Calculated properties

formula & symmetry & case & experiment & functional & remark & result \\
\hline
cubic Nb-Ti-Mo compound NbTiMo$_2$ & Fm$\bar{3}$m, cubic & - & - & DFT (PBEsol) & - & V/N 16 A^3/atom \\
orthorhombic Au-Pb compound AuPb$_4$ & Ccce, orthorhombic & constrained to the AuSn$_4$ lattice & - & DFT (PBEsol) & - & density of states within about 0.2 eV of the Fermi energy 0.452 states/eV per atom \\
monoclinic Si$_4$Ge$_3$Sn & Cm, monoclinic & +0.8% axial strain in the [010] direction & - & PET-MAD-S 1.6 (machine-learned potential) & - & E(ε) − E(0) 0.515 meV/atom; uniaxial stress σ (positive in tension) 0.895 GPa \\
chromium iodide (CrI$_3$) & - & sheet & - & HSE06 hybrid DFT & - & VBM depth below vacuum 6.5 eV \\
rutile VO$_2$ & P4$_2$/mnm, tetragonal & - & - & DFT-LDA & - & magnetic moment 0.3 μB/atom \\
rhombohedral hafnium niobium germanide (HfNbGe$_2$) & R$\bar{3}$m, rhombohedral & - & - & LDA (VWN) & - & density of states within about 0.2 eV of the Fermi energy 0.583 states/eV per atom; mean Fermi speed 3.917 10⁵ m/s \\
indium gallium selenide (In$_2$GaSe$_4$) & - & sheet, strained +3% along both in-plane axes & - & PBE+D3(BJ) & doubtful & vacuum work function 4.2 eV \\
orthorhombic ruthenium cobalt nickel silicide (RuCoNiSi$_6$) & Imm2, orthorhombic & - & - & PET-OMat-S (machine-learned potential) & - & lowest Γ-point phonon frequency excluding acoustic modes (imaginary reported as negative) 115.6 1/cm \\
monoclinic Ga$_5$Sb$_4$Bi & Cm, monoclinic & - & - & DFT (PBEsol) & - & ⟨d$_{NN}$⟩ (Ga site, 4-fold coordination) 2.667 Å \\
KNb4O5F & P4/mmm & +5.4% shear strain between [100] and [001] & - & r2SCAN meta-GGA & - & density of states within about 0.4 eV of the Fermi energy 0.205 states/eV per atom; E(ε) − E(0) 7.102 meV/atom; shear stress 3.203 GPa \\
monoclinic indium aluminum nitride (InAl$_3$N$_4$) & Pm, monoclinic & (001) biaxial strain, ε = +4.5% & - & PET-OMat-S (machine-learned potential) & - & E(ε) − E(0) 47.25 meV/atom; average in-plane stress (tensile positive) 13.46 GPa \\
PtCoNiSi₆ & I4mm & - & - & PET-OMat-S (machine-learned potential) & - & elastic constant C$_{44}$ 42.37 GPa; Poisson's ratio from the Hill-averaged bulk and shear moduli 0.370; longitudinal sound velocity v$_l$ (polycrystalline) 5.663 km s⁻¹; polycrystalline transverse sound velocity 2.575 km s⁻¹; Debye temperature Θ$_D$ from the average sound velocity 358.1 K \\
HfWC2 & P4/mmm & on the lattice of HfTaC2 & - & DFT (PBEsol) & - & mean nearest-neighbor separation 2.251 Å; ⟨d$_{NN}$⟩ (W site, 6-fold coordination) 2.258 Å \\
hexagonal gallium scandium nitride (GaSc$_5$N$_6$) & P$\bar{6}$m2, hexagonal & - & - & PET-MAD-S 1.6 (machine-learned potential) & - & compression modulus 159 GPa \\
tetragonal Nb-Mo-Ru compound Nb$_2$MoRu$_9$ & P4/mmm, tetragonal & under an applied pressure of 6 GPa & - & r2SCAN meta-GGA & - & V/N 14 A^3/atom \\
trigonal TiSiC$_2$ & P3m1, trigonal & constrained to the ZrSiC$_2$ lattice & - & revTPSS & doubtful & effective mass of electrons 1.20 m0 \\
hexagonal niobium silicide (NbSi$_2$) & P6$_2$22, hexagonal & constrained to the MoSi$_2$ lattice & unstrained NbSi2 (P6222): Poisson's ratio 0.18 (295 K, resonant ultrasound), Debye temperature 579 K (calorimetric, low-temperature specific heat); unstrained NbSi2 (P6422): C33 468 GPa (single crystal, resonant ultrasound spectroscopy), C44 145.3 GPa (single crystal, resonant ultrasound spectroscopy) & DFT (PBEsol) & - & elastic constant C$_{33}$ 526.1 GPa; elastic constant C$_{44}$ 149.4 GPa; Poisson's ratio from the Hill-averaged bulk and shear moduli 0.227; longitudinal sound velocity v$_l$ (polycrystalline) 8.917 km s⁻¹; polycrystalline transverse sound velocity 5.299 km s⁻¹; Debye temperature Θ$_D$ from the average sound velocity 738.4 K \\
hexagonal Ga$_2$ScBN$_4$ & P$\bar{6}$m2, hexagonal & - & - & rev-vdW-DF2 & - & V/N 15 A^3/atom \\
orthorhombic AsTaO$_4$ & Cmmm, orthorhombic & under an applied pressure of 4.5 GPa & - & DFT (PBEsol) & - & longest Ta–neighbour distance in the first coordination sphere 2.013 Å; volumetric change -2.520 % \\
InGa3B2P6 & P3m1 & - & - & DFT (PBEsol) & - & computed smallest valence-to-conduction band gap at the same k-point 0.157 eV \\
WMo3S8 & P-6m2 & +2% biaxial strain in the (0001) plane & - & PET-OMat-S+D3(BJ) (machine-learned potential) & - & V/N 18 A^3/atom \\
trigonal Nb$_3$MoS$_2$Se$_6$ & P3m1, trigonal & - & - & rev-vdW-DF2 & - & density 6.023 g/cm3; mean nearest-neighbor separation 2.548 Å; lattice parameter a 3.377 Å; c lattice constant 25.48 Å; ⟨d$_{NN}$⟩ (Nb site, 6-fold coordination) 2.576 Å \\
trigonal ZrPtS$_2$Se$_2$ & P3m1, trigonal & - & - & optB88-vdW & - & computed smallest valence-to-conduction band gap at the same k-point 1.009 eV \\
trigonal HfSi$_3$C$_3$Sn & P3m1, trigonal & - & - & PET-MAD-S 1.6 (machine-learned potential) & doubtful: it includes the strain energy of another functional's geometry & formation energy per atom 0.2 eV atom⁻¹ \\